Calculated properties

SnSiGe₂ (P4̄m2)
functional: DFT-r2SCAN
bulk modulus: 67 GPa

SnGe₅Si₁₀ (P1)
functional: DFT-PBE
energy of formation: 0.05 eV per atom

In₅GaPAs₅ (Cm)
functional: WC
volume: 27.2 Å³ per atom

rhombohedral bismuth telluride, isolated sheet, 2-layer
functional: PBE+D3(BJ)
mean electron mass: 0.08 electron masses

ZrO2 (P42/nmc), (100) surface, 7.2 Å film
functional: r2SCAN+rVV10
remark: doubtful: the cells may differ in a second way, such as a distortion that only some of them made, so their differences needn't come from the stated change
electron affinity: 2.29 eV
measured: ZrO2 (phase not stated): electron affinity = 2.5 eV

In₄Al₃GaS₂Se₆ (P3m1)
functional: revPBE+D3(BJ)
remark: doubtful: it includes the strain energy of another functional's geometry
energy of mixing from In2Ga2SSe3 and In2Al2SSe3 in the P3m1 structure: -4.613 meV/atom

KSbS2 (C2/c), neutral S-on-Sb antisite, 32-atom cell
functional: DFT-PBE
net spin moment of the cell: 0.999 μB
largest spin moment on one atom: 0.267 μB

Sn₃Si₃C₂Ge₄ (Pmm2), As dopant on a Ge site (AsGe) (site 4 of 4), doped with 12.5% arsenic
functional: DFT-r2SCAN
lattice constant a: 3.848 Å
lattice constant b: 3.868 Å
lattice constant c: 16.23 Å
mean distance from the doped site to its 4 nearest neighbours: 2.521 Å
change in volume per atom: 0.444 %

Cd₂STe (P4̄m2)
functional: Stillinger-Weber (force field)
elastic constant C44: 32.55 GPa
Poisson's ratio (Hill average): 0.272
longitudinal speed of sound in a polycrystal: 3.917 km/s
transverse speed of sound in a polycrystal: 2.193 km/s
elastic Debye temperature: 236.2 K

Mo₂S₃Se (P3m1), neutral missing S atom (VS) (site 2 of 3), 24-atom simulation cell
functional: PBE+D3(BJ)
mean outward shift of the defect site's first shell of neighbours: -0.023 Å
largest shift of a host atom: 0.038 Å

PbCdSSe(112̄0) slab (R3m), 8.3 Å thin film
functional: DFT-PBE
ionization potential: 5.28 eV

beta-silicon nitride (P6₃/m)
functional: r2SCAN+D4
calculated band gap: 4.97 eV
measured: Si3N4 (amorphous): band gap = 5.0 eV (298 K)

BiSbSeTe₂, Sn dopant on a Sb site (SnSb) in a sheet, sublattice concentration 1/4
functional: DFT-PBEsol
remark: doubtful
net spin moment of the cell: 0.332 μB
largest spin moment on one atom: 0.042 μB

ZrTiNbN3 (Imm2)
functional: PET-OMAD-S (machine-learned potential)
bulk modulus: 262 GPa

Li₄Ta₃NbO₁₂ (R3)
functional: MACE-MPA-0+D3(BJ) (machine-learned potential)
energy of formation: -2.87 eV per atom

Na₄MgCdCl₈ (P2/m)
functional: PW91
mean electron mass: 0.49 electron masses

Al₃PAs₂ (P3m1), neutral missing Al atom (VAl) (next to 4 As), 24-atom simulation cell
functional: DFT-r2SCAN
mean outward shift of the defect site's first shell of neighbours: -0.073 Å
largest shift of a host atom: 0.128 Å

BaSrHfTiO₆ (F4̄3m), neutral Sr-on-Hf antisite defect (SrHf), 40-atom simulation cell
functional: vdW-DF-cx
remark: doubtful: a missing or small moment may come from starting with too little spin, or none
net spin moment of the cell: 0.000 μB
largest spin moment on one atom: 0.000 μB

PAsO4 (Pnma)
functional: r2SCAN+D3(BJ)
lattice constant a: 8.304 Å
lattice constant b: 5.034 Å
lattice constant c: 7.116 Å
density: 3.794 g/cm³
mean distance to the nearest neighbour: 1.576 Å
mean spacing of the layers: 4.152 Å
measured: a = 8.431, b = 5.023, c = 7.204 Å (diffraction, on the paper's own axes)

TaTi₂Si₃C₆ (P3m1), N dopant on a C site (NC) (site 5 of 6), doped with 16.7% nitrogen
functional: DFT-r2SCAN
lattice constant a: 3.185 Å
lattice constant c: 15.98 Å
mean distance from the doped site to its 4 nearest neighbours: 1.982 Å
change in volume per atom: -1.412 %

Tl₂SrPbI₆ (C2/m)
functional: DFT-PBEsol
volume: 40.4 Å³ per atom

In₃AlN₄ (P3m1), neutral missing N atom (VN) (site 1 of 4), 32-atom simulation cell
functional: DFT-r2SCAN
largest shift of a host atom: 0.181 Å

Ca₂AsCl (P3m1), neutral missing Ca atom (VCa) (4-fold site), (0001) biaxial strain ε = +1.5% (indexed on the ordered crystal's axes), 36 atoms per cell
functional: DFT-PBEsol
mean outward shift of the defect site's first shell of neighbours: -0.001 Å
largest shift of a host atom: 0.126 Å

InGaAl₂O₆ (Cm), neutral missing O atom (VO) (next to 3 Al), 30-atom simulation cell
functional: DFT-PBEsol
mean outward shift of the defect site's first shell of neighbours: 0.033 Å
largest shift of a host atom: 0.165 Å

W₂TaMoGe₂Si₆ (I4mm)
functional: MACE-MPA-0 (machine-learned potential)
volume: 14.1 Å³ per atom

CdHgTe2 (Pmn21), (100) surface, 4.6 Å film
functional: DFT-PBEsol
electron affinity: 3.48 eV

hexagonal cerium(III) oxide
functional: DFT-PBEsol
spin polarisation near the Fermi level: 93.31 %
largest spin moment on one atom: 0.888 μB

InGa₂P₃(100) slab (Imm2), 7.9 Å thin film
functional: HSE06@PBE
ionization potential: 5.74 eV

PtCuAl(010) slab (Ima2), 13.1 Å thin film
functional: RPBE
calculated band gap: 0.00 eV

Hf2Ti3CN4 (R-3m)
functional: DFT-PBEsol
energy of formation: -1.74 eV per atom

ScSbTe₃ (P2/m)
functional: PBE+D3(BJ)
volume: 30.2 Å³ per atom

InGaN₂ (Cm)
functional: DFT-PBE
calculated widest gap near the Fermi level: 0.472 eV
calculated gap between filled and empty levels: 0.472 eV
measured: In0.5Ga0.5N (alloy, wurtzite, P63mc): band gap = 1.75 eV (film, 295 K, optical absorption)